Computed values

- TlIn4Al5F30 (space group P-1, no. 2): HSE computed band gap with spin-orbit coupling 6.04 eV
- Y7ScO12 (space group C2/c, no. 15): HSE computed band gap 5.5 eV
- Zr2Al4C5 (space group R-3m, no. 166): r²SCAN shear modulus 138 GPa, Young's modulus 335 GPa
- Mn5Al8 (space group I4/m): r²SCAN shear modulus 81 GPa, Young's modulus 195 GPa
- Lu5CdSc5SiO18 (space group P1, no. 1): r2SCAN0 energy of formation -3.6 eV per atom
- KIrGa6 (space group P4/mmm, no. 123): a learned potential, on a structure that the potential relaxed and DFT didn't volume by a learned potential, on a structure that it relaxed and DFT didn't 19.74 Å³ per atom, formation energy by a learned potential, on a structure that it relaxed and DFT didn't -0.230 eV per atom, energy above rivals by a learned potential, on a structure that it relaxed and DFT didn't 79 meV per atom
- Ni9As8 (space group Fm-3m), (110) surface, no spin: r2SCAN+rVV10 surface energy 1.3 J/m²
- AlOF(101) slab (space group Pnma, no. 62): r²SCAN surface energy 1.1 J/m²
- Li5Ag4AuSc6In4O20 (space group C2/m, no. 12): r²SCAN bulk modulus 116 GPa
- ZnSe (space group Pnnm, no. 58): r2SCAN+rVV10 density 5.31 g/cm³, energy above competing phases 13 meV/atom, cohesive energy 3.01 eV/atom [experiment: ZnSe (F-43m): density 5.26 g/cm³ (300 K), cohesive energy 2.58 eV per atom (printed per chemical bond, four bonds per atom pair)]
- kotulskite (PdTe) (space group P63/mmc): r²SCAN energy of formation -0.3 eV per atom [experiment: formation enthalpy -0.195 eV/atom (298 K)]
- Ba3Ge4Te (space group Pnma, no. 62), neutral V_{Te}, Te-rich conditions: r2SCAN+rVV10 defect formation energy 4.1 eV
- VSeS (space group Imma): GGA-PBEsol largest atomic moment 0.20 μB, magnetisation 0.04 T, size of the spin polarisation at Fermi level 1 %
- TiCoSi(100) slab (space group Pnma, no. 62): r²SCAN surface energy 2.6 J/m²
- MoSi2 (space group Cccm), no spin: r²SCAN volume 13 Å³ per atom [experiment: MoSi2 (I4/mmm): volume 13.42 Å³/atom (diffraction)]
- Na4RuIr3Ge4(001) slab (space group P-4m2, no. 115): r²SCAN adsorption energy of H by r2SCAN -0.24 eV, adsorption energy of CO by r2SCAN -0.42 eV, adsorption energy of H less that of CO by r2SCAN 0.19 eV
- Pt5ZnSe (space group P4/mmm): r²SCAN computed band gap 0.0 eV
- RbTa7Mo2N10 (space group P63/mmc, no. 194): r2SCAN+rVV10 volume 11 Å³ per atom
- CsTa4Ni20Cu4Te4 (space group P4/mmm): r2SCAN+rVV10 computed band gap 0.0 eV
- ErSnTe (space group P4/nmm, no. 129): r²SCAN volume 28 Å³ per atom
- Nb7As2S14 (space group P21, no. 4): r²SCAN net moment 0.0 μB per atom
- Sc2CrMo2O12 (space group Fmm2, no. 42): r2SCAN+rVV10 computed band gap 1.7 eV
- Hf3SnO8 (space group C2/c): HSE computed least direct gap 5.90 eV, computed band gap with spin-orbit coupling 5.81 eV
- HgXe35(21-31) slab (space group P-6m2, no. 187): r2SCAN+rVV10 surface energy 0.1 J/m²
- K2In2Te3 (space group Fmm2, no. 42): r2SCAN+rVV10 volume 35 Å³ per atom
- MnPd5Cd4(20-1) slab (space group P2/m, no. 10): r²SCAN (remark: on (20−1), S next to Mn, H to Mn and Pd) energy of H2S's fragments side by side in r2SCAN -1.55 eV
- BaNiO3 (space group R-3m), neutral O vacancy, O-rich: r2SCAN+U defect formation energy 0.5 eV
- Al2Ge5O13 (space group P-1, no. 2), H_{i}: a hydrogen-like model (on r2SCAN+rVV10's band mass) (remark: a hydrogen-like estimate) interstitial hydrogen's donor level below the conduction-band bottom, by HSE06 0.03 eV, defect's deepest level by HSE06, from the nearer band edge 0.03 eV
- NaGdCuGe24Si32P5 (space group P1, no. 1): r²SCAN (remark: the magnetic order is undecided) net moment 0.1 μB per atom
- Ca7Cu17O24 (space group Pmm2): r2SCAN+U net moment 0.0 μB per atom
- Zr2MoAl3 (space group Cmcm, no. 63): r²SCAN net moment 0.0 μB per atom
- BaInI3 (space group Pnma): r²SCAN computed least direct gap 3.30 eV